PET-OMat-S (machine-learned potential) predicts that Hf3TiN2 (Amm2) has a volume of 14.7 Å³/atom.

PET-OMat-S (machine-learned potential) predicts that Pb3Sn2ZnS6 (P4mm) (P = 1 GPa) has a volume of 24.7 Å³/atom.

PBEsol gives LiGaO2 (I41/amd) a volume of 8.7 Å³/atom. Measurements on LiGaO2 (Pna21) find a volume of 10.75 Å³/atom (diffraction).

MACE-MPA-0+D3(BJ) (machine-learned potential) predicts that HfZr3O8 (Pmmm) has a volume of 13.0 Å³/atom.